We ran GGA-PBEsol on the (010) molybdenum diphosphide surface (space group Cmc21) (thickness t = 22.3 Å) and found that its work function is 4.85 eV.
We ran GGA-PBEsol on the (110) B2 MoTa surface (thickness t = 4.5 Å) and found that its work function is 4.61 eV.
We ran LDA on the (010) surface plane of gold copper antimonide AuCuSb (space group Pmm2) (thickness t = 10.5 Å) and found that its work function is 4.76 eV.
We ran MS2 on a sheet of tantalum tungsten sulfide TaWS4 (space group Cm) (2L) and found that its work function is 6.01 eV.
When the (010) intermetallic PdAuSn8 surface (space group C222) (thickness t = 11.5 Å) is calculated with LDA, the work function is 4.16 eV.
When the (110) intermetallic Ti3Pd5 surface (space group P4/mmm) (thickness t = 11.7 Å) is calculated with r²SCAN, the work function is 4.33 eV.
When the (010) intermetallic MnFe2Co2 surface (space group Imm2) (thickness t = 3.5 Å) is calculated with LDA, the work function is 4.58 eV.
When the (110) surface of KHg2 (space group Imma) (10.8 Å film) is calculated with r²SCAN, the work function is 2.67 eV.
When a (10-10) film of tantalum nitride (ca. 8 Å thick, outermost tantalum exchanged for tungsten) is calculated with r²SCAN, the work function is 4.55 eV.
When the (111) surface of Rh2P (space group Fm-3m) (15.8 Å film) is calculated with GGA-PBE, the work function is 4.69 eV.
When the (0001) intermetallic Mn3Sn surface (space group P63/mmc) (thickness t = 6.5 Å) is calculated with LDA, the work function is 4.50 eV.
Experimentally, Ag (Fm-3m) has a work function of 4.6 eV (approximate). We ran RPBE on the (0001) 2H-silver surface (thickness t = 9.4 Å) and found that its work function is 4.25 eV.
When N_C in a sheet of carbon (1/32 substitution) is calculated with PBE+D4, the work function is 3.42 eV.
We ran PBE+D3 on the (10-10) intermetallic CdAl surface (space group R-3m) (thickness t = 4.3 Å) and found that its work function is 3.97 eV.
We ran PW91 on a (001) film of lanthanum bismuthide (ca. 10 Å thick, outermost lanthanum exchanged for gallium) and found that its work function is 4.70 eV.
When the (110) surface of Ti2CN (space group P4/mmm) (4.2 Å film) is calculated with GGA-PBEsol, the work function is 3.34 eV.
We ran GGA-PBE on the (001) nickel diarsenide surface (space group C2/c) (thickness t = 7.9 Å) and found that its work function is 4.75 eV.
We ran LDA on a sheet of titanium tin selenide Ti3SnSe8 (space group P-3m1) (2L) and found that its work function is 5.69 eV.
When the (10-10) Fe2P-type Pt2Ge surface (thickness t = 17.6 Å) is calculated with GGA-PBE, the work function is 5.00 eV.
When the (0001) surface of Co (P63/mmc) is measured, the work function is 5.1 eV (hcp, (0001) face, 300 K, photoemission). We ran GGA-PBEsol on the (0001) hcp cobalt surface (space group P63/mmc) (thickness t = 9.9 Å) and found that its work function is 5.11 eV.
Measurements on MnTe (P63/mmc) find a work function of 5.14 eV (film, UPS). We ran GGA-PBEsol on the (11-20) hexagonal manganese telluride surface (thickness t = 6.3 Å) (remark: not the ground state) and found that its work function is 4.55 eV.
We ran PBE+D3 on the (100) epsilon-SnAg3 surface (space group Pmmn) (thickness t = 4.9 Å) and found that its work function is 4.38 eV.
We ran LDA on the (110) surface of ZrPtSi (space group F-43m) (4.3 Å film) (remark: doubtful) and found that its work function is 3.82 eV.
We ran RPBE on the (11-20) surface plane of indium gallium telluride InGaTe2 (space group R-3m) (thickness t = 8.5 Å) and found that its work function is 4.45 eV.